Simulation summary

Calculations on antiperovskite Ca3SnO in Pm-3m with HSEsol yield a calculated smallest direct gap of 0.397 eV.
Calculations on Ti$_{2}$SnSrO$_{6}$ in P4/mmm with PBE yield a calculated smallest direct gap of 1.680 eV.
With HSE06@PBE, we obtain for PbSnO2 in R3m (-1.5% biaxial strain in the (0001) plane) a calculated smallest direct gap of 1.848 eV.
Experiment gives ZnS (sphalerite, F-43m) a band gap of 3.8 eV (p-type). Calculations on zinc blende ZnS in F$\bar{4}$3m (+4.5% shear deformation between [110] and [001]) with GW (G0W0 from LDA) yield a calculated smallest direct gap of 3.239 eV.
Measurements on InP (P63mc) find a band gap of 1.42 eV (nanostructure, 300 K, photoluminescence). Calculations on wurtzite indium phosphide in P6$_{3}$mc with PBE yield a calculated smallest direct gap of 0.523 eV.
With B3LYP, we obtain for Al3Ta3N8 in Pm a calculated smallest direct gap of 3.970 eV.
Experiment gives unstrained Al2S3 (α, P61) a band gap of 4.1 eV (300 K). With LAK, we obtain for aluminum sulfide (Al$_{2}$S$_{3}$) in P$\bar{3}$m1 (in the Al$_{2}$Se$_{3}$ lattice) a calculated smallest direct gap of 2.124 eV.
With HSE06@PBE, we obtain for AlGa$_{2}$As$_{3}$ in Imm2 (+1% equibiaxial strain in (001)) a calculated smallest direct gap of 1.554 eV.